At the PBE0 level, LiYbW2O8 (space group P2/c) shows a calculated least direct gap of 5.36 eV.
According to revPBE+D3, monoclinic CuP2 (space group P21/c) has a calculated band gap of 0.7 eV. Experiment gives it a band gap of 1.51 eV (optical absorption edge at room temperature).